Task: estimate the SCAN result for iodine(I) chloride [P21/c].
Answer: volume per atom 35.7 Å^3/atom
When ICl (P21/c) is measured, the volume is 35.72 Å³/atom (diffraction).

Task: estimate the BEEF-vdW result for Na2In2GeS6 [Cc].
Answer: volume per atom 26.8 Å^3/atom
As measured, it has a volume of 25.07 Å³/atom (293 K, diffraction).

Q: What does B3LYP give for Y5Sn3 [P63/mcm]?
A: The volume per atom is 29.3 Å^3/atom.
When it is measured, the volume is 28.03 Å³/atom (diffraction).

Q: What does PBE give for stibnite Sb2S3 [Pnma]?
A: The volume per atom is 26.6 Å^3/atom.
Experimentally, it has a volume of 24.16 Å³/atom (diffraction).

Q: What does MS2 give for Ag2In2GeSe6 [Cc]?
A: The volume per atom is 26.4 Å^3/atom.
Experiment gives it a volume of 25.76 Å³/atom (diffraction).

Task: estimate the r²SCAN result for Swarts reagent [Ama2].
Answer: volume per atom 16.4 Å^3/atom
As measured, it has a volume of 16.76 Å³/atom (diffraction).

Q: What does r2SCANh give for chalcopyrite-type zinc tin antimonide?
A: The volume per atom is 31.3 Å^3/atom.

Q: What does HSE06+D3 give for barium yttrium tantalate [Fm-3m]?
A: The volume per atom is 14.7 Å^3/atom.

Q: What does PBEsol give for La5Si3 [I4/mcm]?
A: The volume per atom is 26.6 Å^3/atom.
In the lab, it shows a volume of 28.05 Å³/atom (diffraction).

Task: estimate the LAK result for neodymium ferrite [Pnma].
Answer: volume per atom 12.2 Å^3/atom
Experiment gives it a volume of 11.82 Å³/atom (293 K, diffraction).

Q: What does optB86b-vdW give for spinel mercury thiochromite?
A: The volume per atom is 19.3 Å^3/atom.

Task: estimate the LAK result for lithium zinc phosphide [F-43m].
Answer: volume per atom 16.0 Å^3/atom
When it is measured, the volume is 16.08 Å³/atom (diffraction).

Task: estimate the vdW-DF-cx result for pentasilver orthoperiodate [R-3c].
Answer: volume per atom 13.4 Å^3/atom
As measured, Ag5IO6 (R-3c) has a volume of 13.63 Å³/atom (diffraction).

Q: What does revTPSS give for cubic perovskite potassium trifluoromanganate [Pm-3m]?
A: The volume per atom is 14.9 Å^3/atom.
In the lab, it shows a volume of 14.70 Å³/atom (298 K, diffraction).

Q: What does revTPSS give for marcasite iron ditelluride [Pnnm]?
A: The volume per atom is 20.5 Å^3/atom.
As measured, it has a volume of 21.44 Å³/atom (diffraction).

Q: What does LAK give for NaCl-type rubidium iodide?
A: The volume per atom is 49.6 Å^3/atom.
In the lab, it shows a volume of 49.47 Å³/atom (diffraction).